Calculated properties

## WO3 (space group P4/nmm, No. 129), applied [001]–[110] shear of +3%
PET-OMat-S (machine-learned potential) results
lowest Γ-point phonon frequency excluding acoustic modes (imaginary reported as negative): -28.15 cm^-1

## Ni2GaAl (space group P4/mmm)
HSE06 results
remark: doubtful: it includes the strain energy of another functional's geometry
relative total energy (Fm-3m phase taken as zero): 0.87 meV/atom

## KMgPCl6 (space group P312), +2.4% biaxial strain in the (10-10) plane
HSE06 results
calculated energy band gap: 4.11 eV

## RbSrCO3F (space group P-6m2, No. 187)
AFQMC results
atomisation energy per atom: 5.331 eV atom⁻¹

## YIn3 (space group P63/mmc, No. 194)
r2SCAN results
phonon-induced electrical resistivity parallel to the basal plane at 300 K: 39.43 micro-ohm cm
ρc (phonon-limited, 300 K): 34.50 micro-ohm cm
electron-phonon coupling parameter: 0.641
electronic mean free path at T = 300 K: 5.267 nm
experiment: YIn3 (Pm-3m): resistivity = 8 μΩ cm (single crystal, 295 K, four-wire resistance)

## RbLa2TlSe4 (space group P-6m2, No. 187)
r2SCAN results
density: 5.494 g/cm³
avg. NN distance rNN: 3.133 Å
lattice parameter a: 4.432 Å
lattice parameter c: 15.70 Å
mean distance d_avg of the 6 nearest atoms from the La site: 3.032 Å

## RbCsZnO2 (space group I4mm, No. 107)
N12 results
mean atomic volume: 25.3 Å³/atom

## ordered K1.5Rb0.5CuSb (space group Pm, No. 6)
r2SCAN results
lowest Γ-point phonon frequency excluding acoustic modes (imaginary reported as negative): 22.70 cm^-1

## MnCu8 (space group I4/mmm, No. 139), at the lattice parameters of MnPt8
PBEsol results
lowest Γ-point phonon frequency excluding acoustic modes (imaginary reported as negative): 81.16 cm^-1

## ordered Mg0.25Hg0.25Zn0.5Te (space group P-4m2, No. 115)
r2SCAN results
hole effective mass mh* harmonically averaged over directions: 0.243 m₀

## Cd2PtAg (space group Pmmm, No. 47)
r2SCAN results
ΔHf: -0.23 eV atom⁻¹

## KAgC2 (space group P4/mmm, No. 123)
r2SCAN results
density: 2.965 g/cm³
avg. NN distance rNN: 1.895 Å
mean separation ⟨d⟩ between potassium and its 8 closest neighbors: 3.070 Å